| crystal | symmetry | case | experimental value | method | result |
|---|---|---|---|---|---|
| ordered WSe0.25Te1.75 | No. 156 | -3% uniaxial strain along [1-100] | - | revTPSS | electron effective mass 0.44 electron masses |
| cubic BaFeO3 | - | no spin | BaFeO3 (cubic perovskite, Pm-3m): a = 3.97 Å (powder); BaFeO3 (perovskite type): density 6.303 g/cm³ (X-ray cell volume) | DFT (PBE) | lattice constant a 3.917 Å; density 6.661 g/cm³; mean distance to the nearest neighbour 2.121 Å |